Computed values

| compound | space group | case | lab value | theory | remark | result |
|---|---|---|---|---|---|---|
| Ti₃Ag | Pm3̄m | +2% biaxial strain parallel to (001) | - | EAM (force field) | - | energy difference ΔE with respect to the unstrained lattice 2.539 meV per atom; mean in-plane stress (negative in compression) 1.067 GPa |
| InGaN2 | Cm | +3% uniaxial strain along [100] | - | PET-OMat-S (machine-learned potential) | - | energy difference ΔE with respect to the unstrained lattice 7.374 meV per atom; axial stress under uniaxial loading (tensile positive) 5.672 GPa |
| δ-WN | P6̄m2 | external pressure of 16 GPa | - | PBEsol | - | lowest ω_opt(Γ) (< 0 if imaginary) 507.1 1/cm |
| Sc₂Fe₄Al₃B₃ | Cmcm | - | - | PBE | - | average volume per atom 12.4 Å^3/atom |
| Hf2VPtSi4 | Pm | +1% uniaxial strain along [100] | - | PET-MAD-S 1.6 (machine-learned potential) | - | energy difference ΔE with respect to the unstrained lattice 0.867 meV per atom; axial stress under uniaxial loading (tensile positive) 1.843 GPa |
| LiBaV2O6 | P4/mmm | - | - | r2SCAN | - | largest local spin magnetic moment μ_spin 0.620 μB |
| Pt₃Fe | C2/m | - | Pt3Fe (Cu3Au type, Pm-3m): ordered moment = 3.3 μB (for Fe, atomically ordered, neutron diffraction) | PBEsol | not the ground state | mean density of states in a window of roughly ±0.2 eV centred on EF 1.088 states/eV per atom; Fermi velocity averaged over the Fermi surface 3.406 10⁵ m/s; electron spin polarization in an energy window around EF -22.92 %; largest local spin magnetic moment μ_spin 3.038 μB |
| TiTaSi₄ | Amm2 | +1.5% biaxial strain parallel to (001) | - | LDA | - | average volume per atom 14.2 Å^3/atom |
| InMnO₃ | P6₃/mmc | FM | InMnO3 (P63cm): ordered moment = 3.25 μB (for Mn, at 1.5 K, by neutron diffraction, on a powder) | LDA+U | - | mean density of states in a window of roughly ±0.2 eV centred on EF 0.076 states/eV per atom; electron spin polarization in an energy window around EF 99.99 %; largest local spin magnetic moment μ_spin 3.821 μB |
| Ge₃Br₂I₄ | P3̄m1 | - | - | rSCAN | doubtful: it includes the strain energy of another functional's geometry | E_f -0.53 eV/atom |
| Mn₂CoAgSb₂ | R3m | same cell size and shape as Mn₂CoCuSb₂ | - | PBE | - | mean density of states in a window of roughly ±0.2 eV centred on EF 0.257 states/eV per atom; electron spin polarization in an energy window around EF 98.24 %; largest local spin magnetic moment μ_spin 3.623 μB |
| CoGeTe₂ | C2/m | - | - | MACE-MPA-0 (machine-learned potential) | - | Hill-averaged shear modulus GH 28.68 GPa; Young's modulus E in the Hill approximation 74.81 GPa; Hill-averaged Poisson ratio 0.304; longitudinal sound velocity vl (polycrystalline) 3.726 km/s; polycrystalline shear wave velocity 1.976 km/s; Debye temperature derived from elastic moduli 235.1 K |
| Zr₃N₂O₃ | Cmc2₁ | - | - | PBEsol | - | average volume per atom 14.2 Å^3/atom |
| MAX-phase Mo₂GaC | - | - | - | PET-OMAD-S (machine-learned potential) | - | average volume per atom 13.0 Å^3/atom |
| Mo₂NbCN₂ | P3m1 | - | - | PET-OMAD-S (machine-learned potential) | - | Hill-averaged shear modulus GH 168.2 GPa; Young's modulus E in the Hill approximation 428.6 GPa; elastic modulus C11 518.4 GPa; elastic modulus C12 193.2 GPa; elastic modulus C13 198.5 GPa; elastic modulus C33 648.3 GPa |
| ordered Sr₁.₅Ca₁.₅AuHg | Amm2 | +2% biaxial (001) strain at constant perpendicular cell length | - | PBEsol | - | mean distance to the closest neighbouring atom 3.206 Å; shortest bond length from Sr to its first coordination sphere 3.276 Å; longest Sr–X distance (X = first-shell neighbor) 3.953 Å |
| TaGeSi | I4mm | on the lattice of MoGeSi | - | SCAN | - | mean density of states in a window of roughly ±0.2 eV centred on EF 0.255 states/eV per atom; Fermi velocity averaged over the Fermi surface 8.306 10⁵ m/s |
| ilmenite CdTiO₃ | - | +2% biaxial (0001) strain at constant perpendicular cell length | CdTiO3 (R-3): band gap = 3.98 eV (film, 125.07 nm, UV-Vis transmission) | HSE06 | - | calculated Eg 4.60 eV |
| cubic Rb₂MnF₆ | - | +1.6% biaxial strain parallel to (111) | - | PBEsol | - | calculated Eg 2.57 eV |
| CoRhAl₂ | P4/mmm | same cell size and shape as RuRhAl₂ | - | PBEsol | - | mean density of states in a window of roughly ±0.2 eV centred on EF 0.406 states/eV per atom; Fermi velocity averaged over the Fermi surface 3.486 10⁵ m/s; largest local spin magnetic moment μ_spin 0.000 μB; Drude ħω_p (rms average over x, y and z) 4.102 eV; in-plane Drude plasma frequency 4.093 eV; Drude ħω_p (c-axis component) 4.118 eV |
| SnSi₅C₆ | P31m | - | - | HSE06@PBE | - | calculated Eg 3.35 eV |
| WS₃ | Pm3̄m | - | - | HSEsol | - | calculated Eg 0.00 eV |
| Ga4N3Cl3 | - | sheet, -1% uniaxial strain along a shortest lattice vector | - | HSE06@PBE | doubtful | EA 3.72 eV |
| double perovskite Ba₂YBiO₆ | - | same cell size and shape as Ba₂YNbO₆ | - | GW (G0W0 from PBEsol) | - | calculated smallest direct gap 4.143 eV |
| ordered Sc₀.₂₅In₀.₅Al₀.₂₅N | P4̄2m | - | - | PBE | doubtful | harmonic average of the effective mass of holes over crystal directions 1.547 m₀ |
| KSbO₃ | Fd3̄m | - | - | PBE+D3 | doubtful: it includes the strain energy of another functional's geometry | ΔE (vs. R3̄ phase) 65.08 meV per atom |
| RbAu₃S₂ | C2/m | - | - | HSE06@PBE | - | calculated smallest direct gap 2.285 eV |
| YScInN₃ | C2/m | - | - | PBEsol | - | harmonic average of the effective mass of holes over crystal directions 0.489 m₀ |
| ordered AlP₀.₇₅As₀.₂₅ | Cm | - | - | HSE06 | - | calculated smallest direct gap 2.458 eV |
| Li2TaNbO6 | C2 | - | - | PBEsol | - | average volume per atom 11.9 Å^3/atom |
| Cd2Hg2S3Te | P3m1 | - | - | MACE-MPA-0 (machine-learned potential) | - | Hill-averaged shear modulus GH 13.71 GPa; Young's modulus E in the Hill approximation 37.04 GPa; elastic modulus C11 59.85 GPa; elastic modulus C12 34.24 GPa; elastic modulus C13 27.91 GPa; elastic modulus C33 72.50 GPa |
| Mg2Sn3O5 | I-4m2 | - | - | MACE-MPA-0 (machine-learned potential) | without LO-TO splitting | ω_max(Γ) 543 1/cm |